Al5BO (C2, no. 5)
functional: DFT (PBEsol)
density of states within about 0.4 eV of the Fermi energy: 0.145 states/eV per atom
enthalpy of mixing ΔH_mix from the R-3m end members B6O and Al6O: 115.8 meV atom⁻¹

W2MoCrN4 (Cm, no. 8), neutral N-site vacancy (next to 3 Cr and 3 W), supercell size: 24 atoms, reference: pure elements
functional: DFT (PBE)
remark: doubtful: it includes the strain energy of another functional's geometry
energy of formation: 1.1 eV

In5GaP6 (P3m1)
functional: DFT (PBE)
formation energy from the elements: -0.2 eV/atom

In6Te5S, two-dimensional crystal
functional: HSEsol
calculated band gap: 2.3 eV

chalcopyrite CuAlSe2 (110) surface (I-42d, no. 122), 5.9 Å thick film
functional: DFT-LDA
electron affinity: 5.1 eV

TiNiCu (I4mm, no. 107), Pd atom occupying a Ni lattice site, on 1 of 9 sublattice sites
functional: PET-OMat-S (machine-learned potential)
substitutional energy: -0.2 eV

MgZn2O3 (Cm, no. 8)
functional: PBE0
calculated band gap: 3.7 eV
lab value: MgZn2O3 (alloy, P63mc): band gap = 3.99 eV (film, optical transmission)

Rh3Al (P63/mmc, no. 194)
functional: SevenNet-l3i5 (machine-learned potential)
formation energy from the elements: -0.5 eV/atom

Pd2Au3 (100) surface (C2/m, no. 12), 8.1 Å thick film
functional: DFT (PBEsol)
calculated band gap: 0.0 eV

MnSi2 (101) surface (I4/mcm, no. 140), 9.0 Å thick film
functional: DFT (PBE)
remark: doubtful
surface energy γ: 1.7 J m⁻²

galena (PbS) (Fm-3m), neutral S-on-Pb antisite, 32-atom cell
functional: HSE06 hybrid DFT
remark: doubtful
total spin moment per cell: 1.997 μ_B

zinc blende HgSe (110) surface, 4.3 Å thick film
functional: HSE06 hybrid DFT
electron affinity: 3.9 eV

AgBiAsI (R3m), (11-20) surface, 10.4 Å film
functional: DFT (PBEsol)
remark: doubtful: it includes the strain energy of another functional's geometry
surface energy γ: 0.2 J m⁻²

Rb2CaZnF6 (P4/mmm, no. 123)
functional: DFT (PBEsol)
unit cell dimension a: 4.325 Å
cell parameter along the c axis: 8.426 Å

Ag2ZnO4 (I41/amd, no. 141), B atom occupying a Zn lattice site, on 1 of 4 sublattice sites
functional: r2SCAN meta-GGA
remark: doubtful: the moment doesn't fit the electron count, so bands are partly filled on this k-mesh
total spin moment per cell: 0.581 μ_B
maximum spin magnetic moment on a single atom: 0.037 μ_B

CaGaGeH (11-20) surface (P3m1, no. 156), 10.4 Å thick film
functional: HSE06@PBE
calculated band gap: 0.9 eV

cubic diamond (C), neutral native C interstitial, 32-site supercell
functional: DFT (PBE)
total spin moment per cell: 2 μ_B
maximum spin magnetic moment on a single atom: 0.249 μ_B

TiN (001) surface, 12.6 Å thick film
functional: vdW-DF
remark: doubtful: it includes the strain energy of another functional's geometry
surface energy γ: 1.2 J m⁻²

HfZr2SnO8 (I-4)
functional: r2SCAN meta-GGA
remark: doubtful: it includes the strain energy of another functional's geometry
formation energy from the elements: -3.3 eV/atom

In3GaAlP5 (Imm2, no. 44)
functional: DFT-LDA
calculated largest energy gap near the Fermi level: 1.046 eV
calculated gap between the highest occupied and lowest unoccupied levels: 1.046 eV

MgMnO2 (C2/m), Fe substituting for Mn, 1 in 8
functional: r2SCAN meta-GGA
total spin moment per cell: 1 μ_B
maximum spin magnetic moment on a single atom: 4.481 μ_B

HfZrO4 (010) surface (P21/m, no. 11), 3.6 Å thick film
functional: HSE06@PBE
electron affinity: 1.8 eV

Pd2GeSi (P21, no. 4)
functional: PET-MAD-S 1.6 (machine-learned potential)
mean atomic volume: 15 Å³/atom

Li4NF (I41/a, no. 88), neutral N-site vacancy, supercell size: 24 atoms, reference: pure elements
functional: DFT (PBEsol)
energy of formation: 3.8 eV